DFT results

- Au₂LiCsS₂ (Cmme): r2SCAN+rVV10 magnetization M 0.00 μB per atom
- InBe₂Rh₆Sm (Fm-3m): DFT (r2SCAN) (remark: 4f moments left out) magnetization M 0.00 μB per atom
- CoMgSi (P4₁22): DFT (r2SCAN) E_f -0.23 eV/atom
- Al₂La₂Sr₃O₉ (I4/mmm): DFT (r2SCAN) calculated minimum direct energy gap 3.50 eV
- AgBiCdSe3 (Cmcm): hybrid DFT (HSE06) calculated band gap 0.41 eV
- BaAu2O4 (Fmmm): DFT (r2SCAN) V/N 17.6 Å³/atom; vs observed: BaAu2O4 (I41/a): volume = 15.14 Å³/atom (diffraction)
- CrMgO₃ (P-1), double counting: following, kelvin: 600: PBEsol+DMFT at 600 K, paramagnetic calculated energy gap of the paramagnetic state from dynamical mean-field theory 0.0 eV, DMFT quasiparticle mass enhancement m*/m_b 4.7, γ per formula unit (DMFT) 41.7 mJ/(mol K²), largest persistent on-site moment along one axis in the paramagnetic DMFT solution 2.0 Bohr magnetons, largest DMFT instantaneous on-site magnetic moment (z component) 2.32 Bohr magnetons
- Os₂BaP₂ (I4/mmm): DFT (PBE) shear modulus 47.8 GPa, Young's modulus E 123 GPa